First-principles data

We ran BEEF-vdW on neutral N at an interstitial site (Nᵢ) in La₃RhAl₃Ge₂ (P31m, #157) (calculated in a cell of 27 atoms) and found that its DOS near EF (about ±0.4 eV) is 0.479 states/eV per atom.
When a Ga-on-Zn substitution (Ga_Zn) in Ca₃ZnMnO₆ (R3̄c, #167) (on 1 of 4 sublattice sites) is calculated with r²SCAN+rVV10 (remark: not the ground state; doubtful: the run may have ended in a false, metastable or unconverged electronic or spin state), the computed largest energy gap near the Fermi level is 2.502 eV and the computed energy of the lowest unoccupied state relative to the highest occupied state is 0.000 eV.
We ran SevenNet-l3i5 (machine-learned potential) on a Cl-on-S substitution (Cl_S) (3-fold site) in Sb₂S₂Se (C2/m, #12) (on 1 of 12 sublattice sites) (remark: doubtful: it includes the strain energy of another functional's geometry) and found that its energy of substitution is -0.65 eV.
We ran vdW-DF3-opt1 on the (110) surface of Ti4NO (I41md) (12.3 Å film) (remark: doubtful: it includes the strain energy of another functional's geometry) and found that its specific surface energy is 2.97 J m-2.
When ZnVO3 (Cmcm) is calculated with LDA (remark: doubtful), the hole effective mass (harmonic mean over directions) is 7.595 mₑ.
We ran r2SCAN on the (100) surface of BaIrRhB2 (I-4m2) (3.9 Å film) and found that its specific surface energy is 1.52 J m-2.
We ran PBEsol on LaRu2NiGa4 (R-3m) and found that its DOS near EF (about ±0.2 eV) is 0.562 states/eV per atom, its GH is 53.13 GPa, its Young's modulus (Voigt–Reuss–Hill average) is 139.6 GPa, its elastic modulus C11 is 230.1 GPa, its elastic modulus C12 is 110.3 GPa and its elastic modulus C13 is 78.99 GPa.
When the (010) surface of Ba2SiO2S2 (P21/m) (15.1 Å film) is calculated with PBEsol, the specific surface energy is 0.49 J m-2.
When the (001) face of GaAlCl₄ (P2₁/c, #14) (14.1 Å thick) is calculated with HSE12, the computed min. direct gap is 5.660 eV.
When a Sn-on-Sc substitution (Sn_Sc) in rocksalt ScS (on 1 of 16 sublattice sites) is calculated with r2SCAN, the a is 5.254 angstrom, the mean dopant–neighbour distance over the 6 closest atoms is 2.692 angstrom and the volumetric strain based on volume per atom is 2.596 %.
We ran vdW-DF on a neutral Ir interstitial (Irᵢ) in Y₄RuIr₂ (R3̄m, #166) (pure-element reservoirs, 28-atom supercell) (remark: doubtful: it includes the strain energy of another functional's geometry) and found that its energy of formation is -1.15 eV.
We ran r2SCAN on VNi₂Al (P4/mmm, #123) and found that its DOS near EF (about ±0.4 eV) is 0.864 states/eV per atom.
When S substituting for Se in α-GeSe (Pnma) (1 in 16) is calculated with HSE06, the computed largest energy gap near the Fermi level is 1.373 eV and the computed energy of the lowest unoccupied state relative to the highest occupied state is 1.373 eV. Experimentally, undoped GeSe (Pnma) has a band gap of 1.2 eV (optical).
When a neutral Rh vacancy in RhCo6Pt (P4/mmm) (32-atom cell) is calculated with r2SCAN, the DOS near EF (about ±0.4 eV) is 0.805 states/eV per atom, the spin polarisation near the Fermi level is -67.05 %, the total magnetization of the cell is 51.76 μB and the max. atomic spin moment ms is 2.101 μB.
We ran r2SCAN on a C-on-B substitution (C_B) (site 1 of 3) in NbW₂MoB₄ (Amm2, #38) (on 1 of 12 sublattice sites) and found that its a is 6.196 angstrom, its lattice parameter b is 3.191 angstrom, its c is 8.521 angstrom, its mean dopant–neighbour distance over the 2 closest atoms is 1.856 angstrom and its volumetric strain based on volume per atom is -0.522 %.
When the (110) face of SrCaAg (C2/m, #12) (12.1 Å thick) is calculated with HSE06, the DOS near EF (about ±0.2 eV) is 0.649 states/eV per atom.
When a neutral Te vacancy (V_Te) in ZrNbSe₂Te₂ (P2/m, #10) (calculated in a cell of 24 atoms) is calculated with r²SCAN+D3(BJ), the DOS near EF (about ±0.4 eV) is 0.505 states/eV per atom.
We ran r2SCAN on Al substituting for Ga (next to 6 Ga, 6 Pd and 1 Pt) in PtPd3Ga4 (R3) (1 in 16) and found that its a is 6.953 angstrom, its c is 8.456 angstrom, its mean dopant–neighbour distance over the 13 closest atoms is 2.805 angstrom and its volumetric strain based on volume per atom is -0.164 %.
We ran rVV10 on a Bi-on-Sn substitution (Bi_Sn) in Ga₂SnI₆ (R3, #146) (on 1 of 4 sublattice sites) and found that its computed largest energy gap near the Fermi level is 1.427 eV and its computed energy of the lowest unoccupied state relative to the highest occupied state is 0.000 eV.
When a neutral In vacancy in La6In2Al (P31m) (27-atom cell) is calculated with SOGGA, the DOS near EF (about ±0.4 eV) is 1.266 states/eV per atom.
We ran r²SCAN+rVV10 on a 2D form of MoTlOCl₄ (C2, #5) (thickness of 2 layers) and found that its magnetic moment per atom is 0.14 μ_B/atom.
We ran PBEsol on Ti5Pt4Pd (P4/mmm) and found that its DOS near EF (about ±0.4 eV) is 0.999 states/eV per atom.
We ran r²SCAN+SOC on the (112̄0) face of AuInSb (P3m1, #156) (8.1 Å thick) (remark: doubtful: it includes the strain energy of another functional's geometry) and found that its specific surface energy is 0.64 J m-2.
We ran PBEsol on a neutral Se vacancy (V_Se) in Sc₂Se (P3̄m1, #164) (27-site supercell, μ_Se at the Se-rich limit) and found that its energy of formation is 4.02 eV.
We ran HSE06 on a thin film exposing the (110) face of V₅Cr₃ (roughly 8 Å in thickness, outermost Cr sites occupied by Ti) and found that its computed bandgap energy is 0.00 eV.
When Ba2AlTaO6 (Fm-3m) is calculated with HSE06, the computed largest energy gap near the Fermi level is 5.145 eV and the computed energy of the lowest unoccupied state relative to the highest occupied state is 5.145 eV.
We ran PBEsol on the (001) face of MgBi₂ (C2/m, #12) (8.6 Å thick) and found that its computed bandgap energy is 0.00 eV.
When a Zr-on-Ta substitution (Zr_Ta) (site 1 of 2) in Ta₂MoAlN₂ (P2₁/m, #11) (on 1 of 8 sublattice sites) is calculated with rev-vdW-DF2, the DOS near EF (about ±0.4 eV) is 0.352 states/eV per atom.
When Pb substituting for Ga in ZrNi4Ga (F-43m) (1 in 4) is calculated with LDA (remark: doubtful: it includes the strain energy of another functional's geometry), the energy of substitution is 1.38 eV.
We ran HSEsol on the (010) face of Ni₂Zr₃Ge₄ (C2/m, #12) (8.0 Å thick) and found that its computed bandgap energy is 0.00 eV.
When CaSnGe₃O₉ (C2, #5) is calculated with MACE-MPA-0 (machine-learned potential), the volume is 13.4 Å³ per atom.
When S substituting for Cl (2-fold site) in K2NaIrCl6 (I4/m) (1 in 18) is calculated with PBEsol+SOC, the total magnetization of the cell is 0.982 μB, the max. atomic spin moment ms is 0.316 μB and the maximum magnitude of the site-projected orbital moment is 0.283 μB.